Computed values

Calculations on Rb2MnS2 (No. 72) with GGA-PBE (remark: not the ground state) yield a largest spin moment on one atom of 4.075 μB.
Calculations on CrVTe4 (No. 187) with DFT-LDA yield a largest spin moment on one atom of 0.702 μB.
Measurements on CuSeO4 (Pnma) find an ordered moment of 0.9 μB (for Cu, give or take 0.1, at 7.2 K, by neutron diffraction, on a powder). Calculations on CuSeO4 (Cmcm) with GGA-PBE yield a largest spin moment on one atom of 0.636 μB.
Calculations on Ba2Co3As2P2 (No. 72) with GGA-PBE yield a largest spin moment on one atom of 0.000 μB.